{"compound": "BaSiN2", "space_group": "Cmce", "lab value": "optical gap = 4.1 eV (roughly, at an unstated temperature)", "method": "MS2", "computed VBM–CBM gap [eV]": 3.2}
{"compound": "LiBeAs", "space_group": "P4/nmm", "system": "(100) surface, 5.6 Å film", "method": "AM05", "computed VBM–CBM gap [eV]": 0.5}
{"compound": "Al3As2Sb(010) slab", "space_group": "Imm2", "system": "18.8 Å thin film", "method": "PBE", "γ_surf [J m-2]": 0.7}
{"compound": "In2CS", "space_group": "R3m", "system": "titanium substitutional on indium (Ti_In) (4-fold site), substitution level 1/14", "method": "PBE", "remark": "doubtful", "total spin magnetic moment of the cell [μB]": 0.926}
{"compound": "germanium monohydride (GeH)", "system": "two-dimensional crystal", "method": "rev-vdW-DF2", "electron affinity χ [eV]": 3.3}
{"compound": "lithium bismuthate (LiBiO3)", "space_group": "R-3c", "system": "(11-20) face, 10.8 Å thin film", "method": "PBEsol", "ionization potential (IP) [eV]": 7.3}
{"compound": "B2 LuAu(110) slab", "system": "20.0 Å thin film", "method": "WC", "near-Fermi-level density of states (DOS, window half-width ≈ 0.2 eV) [states/eV per atom]": 0.571}
{"compound": "lanthanum tantalate (LaTaO4)", "space_group": "C2/c", "system": "(010) face, 5.7 Å thin film", "method": "PBEsol", "mean nearest-neighbour (NN) spacing [Å]": 1.930, "z_max − z_min of the slab's atomic positions [Å]": 4.752, "shortest interatomic distance [Å]": 1.836}
{"compound": "Co2PtAl", "space_group": "Pmmm", "method": "PBEsol", "remark": "without LO-TO splitting", "highest optical phonon frequency at Γ [cm-1]": 331}
{"compound": "Sn3S2Se4", "space_group": "Cm", "method": "HSE06@PBE", "computed VBM–CBM gap [eV]": 1.2}
{"compound": "AlGaS3", "space_group": "R3c", "method": "SCAN", "remark": "doubtful", "conduction-band effective mass [m0]": 0.23}
{"compound": "Hg2ZnSTe2", "space_group": "Imm2", "method": "PBEsol", "remark": "without LO-TO splitting", "highest optical phonon frequency at Γ [cm-1]": 231}
{"compound": "w-BN", "space_group": "P63mc", "system": "(11-20) surface, 12.7 Å film", "method": "HSE06@PBE", "ionization potential (IP) [eV]": 7.5}
{"compound": "mixed-valence perovskite CsAuI3", "lab value": "volume = 41.49 Å³/atom (297 K, diffraction)", "method": "SevenNet-l3i5 (machine-learned potential)", "atomic volume [Å^3/atom]": 44}
{"compound": "Zn2Al5", "space_group": "C2/m", "method": "PBE", "near-Fermi-level density of states (DOS, window half-width ≈ 0.2 eV) [states/eV per atom]": 0.379}
{"compound": "TiTaSi4(001) slab", "space_group": "P2/c", "system": "8.3 Å thin film", "method": "PBEsol", "γ_surf [J m-2]": 2.7}
{"compound": "CrVO3", "space_group": "R3c", "method": "LDA", "remark": "not the ground state", "magnetic moment per atom [μB/atom]": 1.0}
{"compound": "rock-salt PbSe", "space_group": "Fm-3m", "lab value": "formation enthalpy = -102.9 kJ/mol, or -0.5332 eV/atom (298 K)", "method": "r²SCAN", "remark": "doubtful: it includes the strain energy of another functional's geometry", "formation energy from the elements [eV atom⁻¹]": -0.7}
{"compound": "zirconium titanate (ZrTiO4)", "space_group": "C2/m", "system": "(100) face, 6.1 Å thin film", "method": "SevenNet-l3i5 (machine-learned potential)", "γ_surf [J m-2]": 0.5}
{"compound": "WMoSe4", "space_group": "P-6m2", "system": "nitrogen substitutional on selenium (N_Se) (next to 3 Mo), substitution level 1/16", "method": "rVV10", "remark": "doubtful: the moment doesn't fit the electron count, so bands are partly filled on this k-mesh", "total spin magnetic moment of the cell [μB]": 0.556, "maximum site-projected spin moment [μB]": 0.068}
{"compound": "HfScZr2Cu4Si8", "space_group": "I4mm", "method": "PET-MAD-S 1.6 (machine-learned potential)", "atomic volume [Å^3/atom]": 15}
{"compound": "Mo2SSeTe2", "space_group": "P3m1", "system": "P substituting for S, 1 in 4", "method": "PBE+D3(BJ)", "cell length a [Å]": 3.350, "cell parameter along the c axis [Å]": 12.83, "⟨dNN⟩ (dopant site, 3-fold coordination) [Å]": 2.442, "change in cell volume per atom [%]": -0.919}
{"compound": "pyrite copper disulfide(001) slab", "system": "11.4 Å thin film", "method": "r²SCAN", "γ_surf [J m-2]": 0.3}
{"compound": "MgZn3Se4", "space_group": "P-43m", "method": "HSE06@PBE", "computed VBM–CBM gap [eV]": 2.6}